TiO2 (Imma, no. 74), Sb incorporated on the Ti sublattice, under +3% of biaxial strain in the (100) plane, 1 in 10 / DFT (PBEsol) / lattice parameter along the a axis: 3.728 angstrom / b-axis length: 3.886 angstrom / length of lattice vector c: 9.839 angstrom / avg. dopant–NN distance (6 neighbors): 1.995 angstrom / volume change per atom: 1.458 %
GeSi3O8 (Cmmm, no. 65) / DFT (PBEsol) / lattice parameter along the a axis: 6.010 angstrom / b-axis length: 6.051 angstrom / length of lattice vector c: 5.493 angstrom
Ge3Si3N8 (C2, no. 5), O incorporated on the N sublattice (site 1 of 4), 6.25% O / DFT (PBE) / lattice parameter along the a axis: 9.460 angstrom / b-axis length: 6.678 angstrom / length of lattice vector c: 6.694 angstrom / avg. dopant–NN distance (3 neighbors): 1.949 angstrom / volume change per atom: 1.837 %
GaAlN2 (P-4m2, no. 115), O incorporated on the N sublattice (next to 4 Al), 25% O / DFT (PBEsol) / lattice parameter along the a axis: 3.166 angstrom / length of lattice vector c: 8.920 angstrom / avg. dopant–NN distance (4 neighbors): 1.937 angstrom / volume change per atom: 2.397 %
WMo3Te8 (P-6m2, no. 187) / rev-vdW-DF2 / lattice parameter along the a axis: 3.535 angstrom / length of lattice vector c: 28.16 angstrom
SrAg2Ga (R-3m, no. 166) / r2SCAN meta-GGA / lattice parameter along the a axis: 4.576 angstrom / length of lattice vector c: 16.16 angstrom
YSc5N6 (P-3m1) / DFT (PBEsol) / lattice parameter along the a axis: 3.209 angstrom / length of lattice vector c: 15.72 angstrom
η-AuSn4 (Ccce, no. 68) / DFT (PBE) / lattice parameter along the a axis: 6.613 angstrom / b-axis length: 11.98 angstrom / length of lattice vector c: 6.663 angstrom / ρ: 8.451 g/cm3 / average nearest-neighbor distance ⟨dNN⟩: 2.915 angstrom / minimum atomic pair distance r_min: 2.915 angstrom [experiment: a = 6.547, b = 11.757, c = 6.496 Å (X-ray diffraction, on the paper's own axes); AuSn4 (η, PtSn4 type, Aea2): density 9.2 g/cm³]
Hf2SSeTe2 (P3m1, no. 156), As incorporated on the S sublattice, 1 in 4 / PBE+D3(BJ) / lattice parameter along the a axis: 3.771 angstrom / length of lattice vector c: 12.60 angstrom / avg. dopant–NN distance (3 neighbors): 2.615 angstrom / volume change per atom: -0.024 %
willemite-II Si3N4 / DFT (PBEsol) / lattice parameter along the a axis: 6.457 angstrom
TiV3O8 (Cmmm), Cl substituting for O (site 3 of 3), 1 in 16 / r2SCAN meta-GGA / lattice parameter along the a axis: 6.332 angstrom / b-axis length: 6.947 angstrom / length of lattice vector c: 5.819 angstrom / avg. dopant–NN distance (3 neighbors): 2.399 angstrom / volume change per atom: 7.787 %
cubic perovskite SrNbO3 (Pm-3m) / DFT (PBE) / lattice parameter along the a axis: 4.061 angstrom / ρ: 5.665 g/cm3 / average nearest-neighbor distance ⟨dNN⟩: 2.199 angstrom / average bond length from Nb to its 6 closest atoms: 2.031 angstrom [experiment: a = 4.02 Å (cubic perovskite)]